[r2SCANh] CdHg4SeTe4 (Imm2) (remark: doubtful: the k-mesh, or the interpolation on it, may be too coarse): calculated bandgap = 0.15 eV
[DFT-r2SCAN] BaSc2Te4O12 (P-1, no. 2), uniaxial strain ∥ [100]: -1.2%: median optical transition energy = 7.774 eV, total energy per atom referenced to zero strain = 0.635 meV atom⁻¹, longitudinal stress in uniaxial tension (+) or compression (−) = -0.912 GPa
[DFT-HSE06] CsInCuSe2 (Cmme, no. 67): calculated bandgap = 0.00 eV
[DFT-HSE06] Sc3Ag3VTe8 (R-3m, no. 166), under an applied pressure of 3 GPa: magnetic moment = 0.12 μ_B/atom
[DFT (LDA)] dicobalt carbide (Pnnm, no. 58), uniaxial strain ∥ [100]: -2.25% (remark: doubtful: the average over energy may be far from the value at the Fermi level itself, and can even change the other way): average DOS within approximately ±0.2 eV of the Fermi level = 0.889 states/eV per atom
[DFT-HSE06] NaInAsH (P6_3mc, no. 186): calculated minimum direct band gap = 1.649 eV
[DFT-HSE06] digadolinium carbide (R-3m, no. 166), uniaxial strain ∥ [0001]: -3%: magnetic moment = 5.16 μ_B/atom; vs expt.: unstrained Gd2C (anti-CdCl2-type layered rhombohedral, R-3m): saturation moment per atom = 5.2 μB (single crystal, 2 K, vibrating sample magnetometry)
[DFT-r2SCAN] CaAl2As2 (P6_3/mmc, no. 194): calculated minimum direct band gap = 1.609 eV
[DFT-r2SCAN] MnFe5CoGe (P2/m, no. 10), (100)-plane biaxial strain: +2%: magnetic moment = 2.24 μ_B/atom
[PET-OMat-S (machine-learned potential)] In6MoO12 (R-3, no. 148): lowest zone-center optical phonon frequency (negative if imaginary) = 77.61 1/cm
[PET-MAD-S 1.6 (machine-learned potential)] KCuS (Cmcm, no. 63) (remark: without LO-TO splitting): top zone-centre optical mode = 258 1/cm
[DFT-r2SCAN] B4NAsSb2 (Amm2): volume per atom = 13.9 Å³/atom
[DFT-PBEsol] Hg6Se5Te (P-3m1, no. 164), at the lattice parameters of Sn6Se5Te (remark: doubtful): average DOS within approximately ±0.4 eV of the Fermi level = 0.482 states/eV per atom
[DFT-r2SCAN] Ba6Bi3N2 (I4/mmm, no. 139), uniaxial strain ∥ [110]: +2%: cell length a = 5.437 Å, cell length c = 28.37 Å, ρ_calc = 5.859 g/cc, avg. NN distance rNN = 2.905 Å, min. Bi–1NN distance = 3.635 Å, largest Bi–ligand distance in the first coordination shell = 4.336 Å
[HSE12s+SOC] NbS2H (R3m): calculated minimum direct band gap = 2.762 eV
[HSE06+D3] In5Ga3Se7S (P3m1, no. 156), under an applied pressure of 1.5 GPa: relative change in volume ΔV/V0 = -5.444 %
[DFT-PBEsol] HfPd2In (P4/mmm): elastic stiffness constant C13 = 105.2 GPa, elastic stiffness constant C33 = 165.7 GPa, elastic stiffness constant C44 = 35.51 GPa, Poisson's ratio (Voigt–Reuss–Hill average) = 0.369, polycrystalline longitudinal elastic wave velocity vl = 3.941 km s⁻¹, aggregate shear-wave velocity VS = 1.797 km s⁻¹
[HSE06+D3] carbon dioxide-III (Cmce, no. 64), under an applied pressure of 6 GPa: cell length a = 4.922 Å, unit-cell parameter b = 4.456 Å, cell length c = 6.102 Å, ρ_calc = 2.184 g/cc, avg. NN distance rNN = 1.159 Å, min. C–1NN distance = 1.159 Å; vs expt.: CO2 (cubic, Pa-3) at ambient pressure: density = 1.56 g/cm³ (194 K)
[DFT-HSE06] MgCd3SeTe3 (P3m1, no. 156), (0001)-plane biaxial strain: -3.6%: energy at which optical absorption first reaches 10 per micrometre = 3.302 eV, power reflection coefficient at 589 nm = 20.02 %, refractive index at 589 nm = 2.616, Im(ñ) at 589 nm = 0.084, refractive index at 193 nm = 2.077, Im(ñ) at 193 nm = 2.194
[MACE-MPA-0 (machine-learned potential)] Zn4S2SeTe (P3m1): lowest zone-center optical phonon frequency (negative if imaginary) = 37.02 1/cm
[DFT-PBEsol] TaVSi6C8 (Pm), +3% uniaxial strain along [100]: average DOS within approximately ±0.4 eV of the Fermi level = 0.239 states/eV per atom, largest local magnetic moment (spin contribution) = 0.000 μB, total energy per atom referenced to zero strain = 10.87 meV atom⁻¹, longitudinal stress in uniaxial tension (+) or compression (−) = 11.12 GPa
[PET-OMAD-S (machine-learned potential)] Mo2V2C3 (R3m, no. 160): volume per atom = 10.3 Å³/atom
[DFT-HSE06] Ti5Al11 (P4mm, no. 99), uniaxially strained by +3.6% along [110], zero transverse strain: average DOS within approximately ±0.4 eV of the Fermi level = 0.318 states/eV per atom
[r2SCAN+SOC] BaMgZn2 (R3m, no. 160), uniaxial strain ∥ [0001]: +2%: volume per atom = 27.9 Å³/atom
[r2SCAN+D3(BJ)] Ta2WMoSe8 (P-6m2, no. 187): ΔHf = -0.79 eV/atom
[DFT-PBEsol] Ba2TaO4 (I4/mmm, no. 139): volume per atom = 15.7 Å³/atom
[DFT-PBEsol] YAuO2 (P6_3/mmc, no. 194), (0001)-plane biaxial strain: -0.5% (remark: doubtful: the run may have ended in a false, metastable or unconverged electronic or spin state): static dielectric constant κ = 11.7
[HSEsol] Sb4S3Se2Te (P3m1): calculated bandgap = 0.63 eV
[r2SCAN+D3(BJ)] C10H10Cl4N2Pt (C2/m, no. 12), under an applied pressure of 3 GPa: largest C–ligand distance in the first coordination shell = 1.462 Å, relative change in volume ΔV/V0 = -10.31 %
[PBEsol+U+SOC] CaTiCl6 (R-3, no. 148): calculated bandgap = 2.13 eV
[DFT-r2SCAN] C12H16Cl2AuN4O8 (P-1, no. 2): average DOS within approximately ±0.4 eV of the Fermi level = 0.066 states/eV per atom
[DFT-PBEsol] AlGa2N3 (Cmc2_1, no. 36), uniaxially strained by -4.5% along [001], zero transverse strain: hole effective mass (harmonic mean over directions) = 0.556 mₑ, total energy per atom referenced to zero strain = 27.81 meV atom⁻¹, longitudinal stress in uniaxial tension (+) or compression (−) = -17.81 GPa